DFT results

Compound, Space group, System, Method, Remark, Result, observed
AgLiCl₂, "R3m, #160", -, PBEsol, -, hole mass (harmonic mean over directions) 1.907 m_e; shear modulus (Hill average) 4.50 GPa; Young's modulus (Hill average) 12.80 GPa; elastic constant C11 32.25 GPa; elastic constant C12 23.50 GPa, -
Zn₃S₂Se, "P3m1, #156", under 6 GPa, PBE, -, hole mass (harmonic mean over directions) 0.339 m_e, -
SnSi₅C₆, "Cm, #8", (001) in-plane biaxial strain of -3.6%, GFN1-xTB (tight binding), -, "hole mass (harmonic mean over directions) 1.266 m_e; energy relative to the unstrained cell 38.20 meV/atom; mean in-plane stress, positive in tension -15.18 GPa", -
GaTe, "R3m, #160", -, MS2, doubtful: the gap is so narrow that the bands may be inverted, hole mass (harmonic mean over directions) 0.175 m_e, "GaTe (monoclinic, C2/m): hole mass = 1.34 m_e"
Ti₃SiO₈, "C2/m, #12", -, PBEsol, -, hole mass (harmonic mean over directions) 2.168 m_e, -
SnO₂, "P6₂22, #180", -, MS2, doubtful, hole mass (harmonic mean over directions) 8.598 m_e, -
La2YScO6, Amm2, at 5 GPa, r²SCAN, doubtful, hole mass (harmonic mean over directions) 1.226 m_e, -
KTl2AsO4, I-42m, -, r²SCAN, -, hole mass (harmonic mean over directions) 0.456 m_e, -
Pb2HfTiO6, P4/mmm, at 4.5 GPa, PBEsol, -, hole mass (harmonic mean over directions) 0.409 m_e, -
SnSi4C5, Imm2, +1% biaxial strain in the (001) plane, PBEsol, -, "hole mass (harmonic mean over directions) 0.598 m_e; energy relative to the unstrained cell 2.579 meV/atom; mean in-plane stress, positive in tension 3.674 GPa", -
cubic perovskite RbGeI₃, -, in the CsGeI₃ lattice, r²SCAN, -, hole mass (harmonic mean over directions) 0.051 m_e, -
edgarbaileyite (Hg₆Si₂O₇), -, uniaxial strain ∥ [010]: +1%, PBE, -, hole mass (harmonic mean over directions) 0.669 m_e, -
AlGaInP₃, "Cm, #8", (100) in-plane biaxial strain of +0.8%, r²SCAN, -, "hole mass (harmonic mean over directions) 0.275 m_e; energy relative to the unstrained cell 1.447 meV/atom; mean in-plane stress, positive in tension 1.352 GPa", -
olivine MnLiPO₄, -, uniaxial strain ∥ [001]: +3%, PBEsol, not the ground state, "hole mass (harmonic mean over directions) 3.043 m_e; largest spin moment on one atom 4.505 μB; energy relative to the unstrained cell 3.768 meV/atom; uniaxial stress, positive in tension 4.078 GPa", unstrained MnLiPO4 (Pnma): ordered moment = 4.29 μB (for Mn)
Li₃NaH₈N₄, "C2, #5", under 4.5 GPa, r²SCAN, -, hole mass (harmonic mean over directions) 3.382 m_e, -
NaH₆SeO₆F, "R3, #146", -, LDA, -, hole mass (harmonic mean over directions) 5.781 m_e, -
Pb₆OTe₅, "C2/m, #12", -, PBE, -, hole mass (harmonic mean over directions) 0.194 m_e, -
Ca2ZrTiO4S2, I4mm, -, r²SCAN, doubtful, hole mass (harmonic mean over directions) 1.019 m_e, -
SnGeSi₂O₈, "Pm, #6", uniaxial strain ∥ [001]: +2.4%, PBEsol, -, "hole mass (harmonic mean over directions) 1.533 m_e; energy relative to the unstrained cell 3.463 meV/atom; uniaxial stress, positive in tension 5.180 GPa", -
GaScBa₂O₄F₂, "I4/mmm, #139", -, LDA, doubtful, hole mass (harmonic mean over directions) 1.091 m_e, -
ZrGeSi₂O₈, "P3m1, #156", -, SCAN, -, hole mass (harmonic mean over directions) 2.032 m_e, -
Mg3Zn2O5, R-3m, -, r²SCAN, -, hole mass (harmonic mean over directions) 1.236 m_e, -
GaCuCl₄, "Cmmm, #65", under 8 GPa, PBEsol+D3, doubtful, hole mass (harmonic mean over directions) 1.798 m_e, -
galena (PbS), "Fm3̄m, #225", -, rVV10, -, hole mass (harmonic mean over directions) 0.146 m_e; highest zone-centre vibration of the computed cell 207.2 cm⁻¹, "hole mass = 0.1 m_e (halite, density-of-states)"